According to DFT (PBEsol), hexagonal MnPtGe (P63/mmc) (remark: without LO-TO splitting) has a maximum zone-center phonon frequency (no LO-TO splitting) of 233 1/cm. At the SevenNet-0 (machine-learned potential) level, rhombohedral ordered Rb0.8Na0.2H (R-3m) (remark: without LO-TO splitting) shows a maximum zone-center phonon frequency (no LO-TO splitting) of 569 1/cm. According to DFT (PBEsol), cubic Sn3As4 (P-43m) (3 GPa) (remark: without LO-TO splitting) has a maximum zone-center phonon frequency (no LO-TO splitting) of 230 1/cm. According to HSE06 hybrid DFT, Pd2CuSn4 (R-3m) (remark: without LO-TO splitting) has a maximum zone-center phonon frequency (no LO-TO splitting) of 210 1/cm. At the r2SCAN meta-GGA level, tetragonal Mn3FePt4 (P4/mmm) (remark: not the ground state; without LO-TO splitting) shows a maximum zone-center phonon frequency (no LO-TO splitting) of 261 1/cm. At the MACE-MPA-0 (machine-learned potential) level, tetragonal Mg2CuAlS4 (I-42m) (remark: without LO-TO splitting) shows a maximum zone-center phonon frequency (no LO-TO splitting) of 402 1/cm. According to DFT (PBEsol), tetragonal U2PN2 (I4/mmm) (remark: without LO-TO splitting) has a maximum zone-center phonon frequency (no LO-TO splitting) of 577 1/cm. At the HSE06 hybrid DFT level, trigonal CaYLi2Sn2 (P-3m1) (remark: without LO-TO splitting) shows a maximum zone-center phonon frequency (no LO-TO splitting) of 393 1/cm. According to PBEsol+D3, rhombohedral lithium hexafluoroplumbate (R3) (remark: without LO-TO splitting) has a maximum zone-center phonon frequency (no LO-TO splitting) of 483 1/cm. At the PET-MAD-S 1.6 (machine-learned potential) level, ZnTiCl6 (R-3) (remark: without LO-TO splitting) shows a maximum zone-center phonon frequency (no LO-TO splitting) of 339 1/cm. At the HSE06 hybrid DFT level, tetragonal TaTi3P2 (I4mm) (remark: without LO-TO splitting) shows a maximum zone-center phonon frequency (no LO-TO splitting) of 437 1/cm. At the DFT (PBEsol) level, rhombohedral BeHg6Te7 (R3) (remark: without LO-TO splitting) shows a maximum zone-center phonon frequency (no LO-TO splitting) of 411 1/cm. According to PET-OMAD-S (machine-learned potential), orthorhombic Sc3BiS2 (Immm) (remark: without LO-TO splitting) has a maximum zone-center phonon frequency (no LO-TO splitting) of 322 1/cm. According to PET-OMat-S (machine-learned potential), LiIrNiGa (F-43m) (remark: without LO-TO splitting) has a maximum zone-center phonon frequency (no LO-TO splitting) of 460 1/cm. According to DFT (PBEsol), orthorhombic Au2GaGe2 (Cmc21) (remark: without LO-TO splitting) has a maximum zone-center phonon frequency (no LO-TO splitting) of 212 1/cm. At the DFT (PBEsol) level, monoclinic NiTi2Te4 (C2/m) (remark: without LO-TO splitting) shows a maximum zone-center phonon frequency (no LO-TO splitting) of 266 1/cm. According to PET-OMat-S (machine-learned potential), trigonal Ti2Si2WC5 (P3m1) (remark: without LO-TO splitting) has a maximum zone-center phonon frequency (no LO-TO splitting) of 766 1/cm. At the EAM (force field) level, cubic Pd7Pb (Fm-3m) (remark: without LO-TO splitting) shows a maximum zone-center phonon frequency (no LO-TO splitting) of 198 1/cm. At the HSE06 hybrid DFT level, cubic FeCo4Pt (F-43m) (remark: doubtful: the run may have ended in a false, metastable or unconverged electronic or spin state; without LO-TO splitting) shows a maximum zone-center phonon frequency (no LO-TO splitting) of 383 1/cm. According to DFT (PBEsol), tetragonal Tl2TeCl4I2 (I4/m) (remark: without LO-TO splitting) has a maximum zone-center phonon frequency (no LO-TO splitting) of 264 1/cm. According to PET-OMAD-S (machine-learned potential), tetragonal Al5SiS4 (I4/m) (remark: without LO-TO splitting) has a maximum zone-center phonon frequency (no LO-TO splitting) of 386 1/cm. At the MACE-MPA-0 (machine-learned potential) level, BaPdS2O (Cmcm) (remark: without LO-TO splitting) shows a maximum zone-center phonon frequency (no LO-TO splitting) of 407 1/cm. According to DFT (PBEsol), Pt3Ni4Cu (I4/mmm) (remark: without LO-TO splitting) has a maximum zone-center phonon frequency (no LO-TO splitting) of 253 1/cm. According to r2SCAN meta-GGA, rhombohedral CdCr2TiO6 (R3) (remark: without LO-TO splitting) has a maximum zone-center phonon frequency (no LO-TO splitting) of 667 1/cm. According to MACE-MPA-0 (machine-learned potential), PdAgCu3 (C2/c) (remark: without LO-TO splitting) has a maximum zone-center phonon frequency (no LO-TO splitting) of 218 1/cm. At the MACE-MPA-0 (machine-learned potential) level, tetragonal CuNi5Zn2 (I4/mmm) (remark: without LO-TO splitting) shows a maximum zone-center phonon frequency (no LO-TO splitting) of 265 1/cm. At the DFT (PBEsol) level, tetragonal Zr2Ir3CuSi4 (P-4m2) (remark: without LO-TO splitting) shows a maximum zone-center phonon frequency (no LO-TO splitting) of 469 1/cm. At the SevenNet-0 (machine-learned potential) level, tetragonal Fe7Co (I4/mmm) (remark: without LO-TO splitting) shows a maximum zone-center phonon frequency (no LO-TO splitting) of 258 1/cm. According to SevenNet-0+D3(BJ) (machine-learned potential), Ba2ScBiPb2O9 (Cmmm) (remark: without LO-TO splitting) has a maximum zone-center phonon frequency (no LO-TO splitting) of 677 1/cm. At the PET-OMat-S (machine-learned potential) level, cubic Cr6IrRh (Pm-3) (remark: without LO-TO splitting) shows a maximum zone-center phonon frequency (no LO-TO splitting) of 246 1/cm. At the EAM (force field) level, Pt3AgCu2Al2 (Pmmm) (remark: doubtful: it relaxed to a cell whose proportions differ from the given one's by over 8%; without LO-TO splitting) shows a maximum zone-center phonon frequency (no LO-TO splitting) of 299 1/cm. At the r2SCAN+D3(BJ) level, tetragonal carbon disulphide (P42/mnm) (+2.25% equibiaxial strain in (001), other strain components zero) (remark: without LO-TO splitting) shows a maximum zone-center phonon frequency (no LO-TO splitting) of 1545 1/cm. In the lab, unstrained CS2 (Cmce) shows a highest zone-centre phonon of 1530 cm⁻¹ (ATR infrared).